According to r²SCAN, TiGeO4 (space group I-4m2) (1/1 superlattice) has an atomic volume of 11.0 Å³/atom. At the MACE-MPA-0 (machine-learned potential) level, ordered Zr2CSe0.5S0.5 (space group P-3m1) (2/2 superlattice) shows an atomic volume of 16.1 Å³/atom. At the GGA-PBE level, TaNbAsP (space group Pmm2) (1 + 1 superlattice) shows an atomic volume of 16.8 Å³/atom. At the PET-OMAD-S (machine-learned potential) level, Ga4Sb3P (space group P-43m) shows an atomic volume of 26.2 Å³/atom. At the GGA-PBE level, Zn3SSeTe (space group Cm) shows an atomic volume of 24.2 Å³/atom. At the PET-OMat-S (machine-learned potential) level, In2GaP2Sb (space group P3m1) shows an atomic volume of 27.6 Å³/atom. According to GGA-PBEsol, PdCo4 (space group C2/m) has an atomic volume of 11.4 Å³/atom. At the PET-OMAD-S+D3(BJ) (machine-learned potential) level, Y4SbBi3 (space group Pm-3m) shows an atomic volume of 28.6 Å³/atom. According to PET-MAD-S 1.6+D3(BJ) (machine-learned potential), hexagonal cesium cadmium tribromide has an atomic volume of 33.8 Å³/atom. In the lab, CsCdBr3 (P63mc) shows a volume of 34.87 Å³/atom (293 K, diffraction). At the WC level, ScVSi2 (space group Pmn21) shows an atomic volume of 15.2 Å³/atom. According to PBE+D3(BJ), ordered Ta0.5Nb0.5SSe (space group P3m1) (4/4 superlattice) has an atomic volume of 19.5 Å³/atom. At the GGA-PBEsol level, titanium cobalt silicide (TiCoSi) (space group Pnma) shows an atomic volume of 12.6 Å³/atom. At the GGA-PBE level, ordered Hf0.5Ti0.5O2 (space group Cmmm) (1/1 superlattice) shows an atomic volume of 11.6 Å³/atom. At the MS2 level, CsSnI2Br perovskite (space group P4/mmm) shows an atomic volume of 45.0 Å³/atom. According to r²SCAN, antiperovskite Sr3SnO has an atomic volume of 27.3 Å³/atom. According to r²SCAN, ordered In0.25Al0.75P (space group Amm2) has an atomic volume of 21.7 Å³/atom. According to PET-MAD-S 1.6 (machine-learned potential), the W-Ti-Ir compound WTiIr2 (space group Pmm2) has an atomic volume of 15.0 Å³/atom. According to LDA, the Nb-W-Mo compound NbWMo (space group Fmm2) has an atomic volume of 15.8 Å³/atom. According to GGA-PBEsol, cubic SrZrO3 (space group Pm-3m) has an atomic volume of 14.1 Å³/atom. In the lab, SrZrO3 (Pnma) shows a volume of 13.79 Å³/atom (diffraction). At the SevenNet-l3i5+D3(BJ) (machine-learned potential) level, ordered WS1.5Se0.5 (space group P3m1) shows an atomic volume of 18.0 Å³/atom. According to GGA-PBEsol, B2 MgAu (space group Pm-3m) has an atomic volume of 17.2 Å³/atom. In experiments on it, the volume is 17.48 Å³/atom (diffraction). At the LDA level, CaCl2-type CaBr2 (space group Pnnm) shows an atomic volume of 30.3 Å³/atom. Experiment gives it a volume of 32.74 Å³/atom (diffraction). At the SevenNet-l3i5 (machine-learned potential) level, ordered Y3Al0.5Ga0.5C (space group R-3m) (2/2 superlattice) shows an atomic volume of 23.3 Å³/atom. At the GFN1-xTB (tight binding) level, tungsten sulfide selenide (space group R3m) (2/2 superlattice) shows an atomic volume of 17.9 Å³/atom.